Simulation summary

(11-20) Al1 Ga1 N4 Sc2 surface (P3m1), 6.6 Å film
functional: PBE
theoretical smallest direct gap: 2.354 eV

(001) Al1 Ga1 In1 N3 surface (P21), 9.8 Å film
functional: PBE0@PBE
theoretical smallest direct gap: 3.485 eV

galena (PbS), (001) slab, 11.8 Å film
functional: LDA
theoretical smallest direct gap: 1.087 eV
lab value: bulk PbS (rocksalt, Fm-3m): smallest direct gap 0.41 eV (300 K, direct)

(0001) corundum-type In2O3 surface, 7.4 Å film
functional: PBE0@PBE
theoretical smallest direct gap: 3.599 eV
lab value: bulk In2O3 (Ia-3): band gap 2.6 eV

ZrOS (P213), (001) surface, 11.3 Å film
functional: LDA
theoretical smallest direct gap: 1.861 eV

(11-20) Ge1 Si5 surface (P3m1), 7.8 Å film, hydrogen-capped
functional: PBE0@PBE
theoretical smallest direct gap: 2.511 eV

(110) As1 Ga1 surface, 18.3 Å film
functional: HSE06@PBE
theoretical smallest direct gap: 1.196 eV
lab value: bulk As1 Ga1 (F-43m): band gap 1.42 eV (300 K, bulk)

CdSn2O3 (C2/m), (100) surface, 9.1 Å film
functional: PBE
theoretical smallest direct gap: 1.564 eV

wurtzite GaP (P63mc), (10-10) surface, 6.6 Å film
functional: HSE06@PBE
theoretical smallest direct gap: 2.411 eV
lab value: GaP (P63mc): band gap 2.19 eV (nanostructure, film, 10 K, photoluminescence excitation)

rocksalt ZnO
functional: PBE0@PBE
theoretical smallest direct gap: 4.136 eV
lab value: ZnO (P63mc): band gap 3.3 eV (298 K)

KInS2 (I-42d), (110) surface, 10.1 Å film
functional: HSE06@PBE
theoretical smallest direct gap: 3.222 eV

As2 Se3 (C2/m), sheet, 4 layers
functional: rev-vdW-DF2
theoretical smallest direct gap: 0.718 eV
lab value: bulk As2 Se3 (phase not stated): smallest direct gap 2.2 eV (single crystal, optical absorption and photoconduction)

(10-10) Mg1 S1 surface (P63mc), 3.5 Å film
functional: HSE06@PBE
theoretical smallest direct gap: 2.077 eV

cubic BaCl2
functional: PBEsol
theoretical smallest direct gap: 5.555 eV

Ge2 S3 Sn2 Te1 (Pm), sheet, 2 layers
functional: HSE06@PBE
theoretical smallest direct gap: 1.050 eV

Cl1 Cs1, (110) film, about 14 Å thick
functional: PBE0+D3(BJ)-ATM
theoretical smallest direct gap: 6.227 eV

CdI2-type SnSe2
functional: HSE06@PBE
theoretical smallest direct gap: 1.463 eV
lab value: smallest direct gap 1.62 eV (optical measurement)

(010) O5 Ta2 surface (Pmmn), 13.1 Å film
functional: LDA
theoretical smallest direct gap: 2.063 eV
lab value: bulk O5 Ta2 (Amm2): band gap 4.0 eV (powder, diffuse reflectance)

SnGeO4 (Cmmm), (010) surface, 9.8 Å film
functional: r2SCAN
theoretical smallest direct gap: 1.464 eV

4H-SnS2, sheet, 1 layer
functional: PBEsol+D3(BJ)
theoretical smallest direct gap: 1.769 eV
lab value: bulk SnS2 (CdI2 type, P-3m1): smallest direct gap 2.88 eV (single crystal, forbidden direct transitions, optical absorption)

Ga1 In1 S2 (P63mc), sheet, 1 layer
functional: PBE+D3(BJ)
theoretical smallest direct gap: 2.122 eV

In1 S1 (P-6m2)
functional: rev-vdW-DF2
theoretical smallest direct gap: 0.612 eV
lab value: In1 S1 (Pnnm): smallest direct gap 2.45 eV (single crystal, 290 K, electroreflectance)

skippenite (Bi2Se2Te), sheet, 2 layers
functional: HSE06@PBE
theoretical smallest direct gap: 1.159 eV
lab value: bulk Bi2Se2Te (alloy, R-3m): band gap 0.25 eV (ARPES at 10-80 K)

Hf1 Se4 Zr1 (C2/m), sheet, 1 layer
functional: HSE06@PBE
theoretical smallest direct gap: 1.410 eV